[PBE] Sc2BaB2O7 (space group R32): atomic volume = 18 Å^3/atom
[SevenNet-l3i5 (machine-learned potential)] cubic perovskite PbRbBr3: formation energy per atom = -1.3 eV per atom
[PET-OMat-S (machine-learned potential)] Ba2Fe2OS2F2 (space group I4/mmm), -3.6% uniaxial strain along [001]: elastic strain energy = 5.273 meV atom⁻¹, uniaxial tensile stress (negative in compression) = -2.492 GPa
[PET-MAD-S 1.6 (machine-learned potential)] Pt4S4SeTe3 (space group R3m): elastic modulus C44 = 17.04 GPa, ν_VRH = 0.309, polycrystalline longitudinal sound velocity = 3.095 km/s, shear sound speed (polycrystalline) = 1.629 km/s, Θ_D (elastic) = 187.1 K
[PBE] Ni3Mn20C6 (space group R3m): largest atomic spin magnetic moment = 2.920 μB
[r2SCAN+rVV10] MoWSeTe3, two-dimensional structure: calculated bandgap energy = 1.2 eV
[WC] PdNi3 (space group P-6m2): net magnetic moment μ = 0.6 Bohr magnetons per atom [expt.: Ni0.75Pd0.25 (alloy, Fm-3m): saturation moment per atom 0.59 μB]
[PET-OMat-S (machine-learned potential)] FeBC (space group P63mc): elastic modulus C44 = 52.10 GPa, ν_VRH = 0.203, polycrystalline longitudinal sound velocity = 7.372 km/s, shear sound speed (polycrystalline) = 4.499 km/s, Θ_D (elastic) = 746.5 K